Computed values

Compound, Symmetry, Case, Theory, Computed band-gap energy [eV], observed
monoclinic Cu2GeS3, -, +2% (001) biaxial strain, DFT (LDA), 0.00, unstrained Cu2GeS3 (Cc): band gap 1.59 eV (exciton photoluminescence)
ordered CdS0.5Se0.5, "P3m1, trigonal", -, GLLB-SC, 1.63, -
HgMnTe2, "P-3m1, trigonal", in the CdMnTe2 lattice, DFT-PBE, 0.00, -
CrBr3, -, nanosheet, DFT-PBE, 1.54, -
La2YAlO6, "P3m1, trigonal", in the La2YScO6 lattice, DFT-PBEsol, 2.54, -
Rb2PdCl4, "P4/mmm, tetragonal", -, HSE06@PBE, 3.22, -
ordered In0.375Al0.625N, "P3m1, trigonal", shear strain of +2.25% between the [1-100] and [0001] directions, PBE0@PBE, 2.11, -
NiFe, "R-3m, rhombohedral", -, revTPSS, 0.00, -
LuH3O3, "P63, hexagonal", -, B3LYP, 6.12, -
cubic perovskite SrSnO3, -, -, GW (G0W0@PBE), 2.33, SrSnO3 (Pnma): band gap 4.1 eV
Pt2ZnAg, "P4/mmm, tetragonal", -3% (001) biaxial strain, rSCAN, 0.00, -
ordered Sc0.5In0.5N, "P4/mmm, tetragonal", -, DFT (LDA), 0.45, -
ordered GaSe0.75S0.25, "P3m1, trigonal", shear strain of +3.6% between the [11-20] and [0001] directions, HSE06@PBE, 1.74, -
NaScHf2O6, Amm2, -, LAK, 3.80, -
Sr2FeOsO6, "I4/mmm, tetragonal", -, DFT (r2SCAN), 0.00, -
Zr4GeSb7, Pm, -1.6% biaxial strain in the (001) plane, DFT-PBEsol, 0.00, -
PbAs2S4, "Pnma, orthorhombic", 3 GPa, HSE06@PBE, 1.16, -
InAlO3, "P63/mmc, hexagonal", +1% (0001) biaxial strain, GW (G0W0@PBE), 3.93, -
NiAgCu2, "P2, monoclinic", +4.5% (001) biaxial strain, DFT (r2SCAN), 0.00, -
WZ InP, -, -, DFT-PBE, 0.86, "InP (P63mc): band gap 1.42 eV (nanostructure, 300 K, photoluminescence)"
Cu5ZnP2BiAs, "Amm2, orthorhombic", -, r2SCAN+D3(BJ), 0.00, -
orthorhombic CaCl2, "Pnnm, orthorhombic", +1% (100) biaxial strain, AM05, 5.49, "unstrained CaCl2 (Pnnm): band gap 10.5 eV (single crystal, XPS and quantum yield)"
cubic perovskite BaTiO3, -, "+2.4% equibiaxial strain in (001), other strain components zero", B3LYP, 3.15, "unstrained BaTiO3 (Pm-3m): band gap 3.41 eV (thermal gap from high-temperature equilibrium conductivity (above 600 C), conductivity minimum vs PO2)"
Sr2ZnN2, "I4/mmm, tetragonal", -, GLLB-SC, 2.36, -
HgCd2SeTe2, "P3m1, trigonal", in the HgZn2SeTe2 lattice, DFT-PBEsol, 0.00, -
NaGaZr2O6, "P4/mmm, tetragonal", in the NaInZr2O6 lattice, DFT-PBEsol, 0.00, -
Hf2SnO6, "P-3m1, trigonal", -, DFT-PBEsol, 2.62, -
InGaS2, P-6m2, +4.5% biaxial strain in the (0001) plane, DFT (LDA), 0.15, -
SnGeS2, Cmc21, -, DFT (r2SCAN), 0.97, -
Si2GeO6, "C222, orthorhombic", -0.8% (001) biaxial strain, HSE06@PBE, 6.57, -
ZrTiGe2, Amm2, "+1.5% uniaxial strain along [100], other dimensions held", DFT-PBE, 0.00, -
wurtzite AlN, "P63mc, hexagonal", -, GW (G0W0@PBE), 5.79, "band gap 6.0 eV (wurtzite, 300 K)"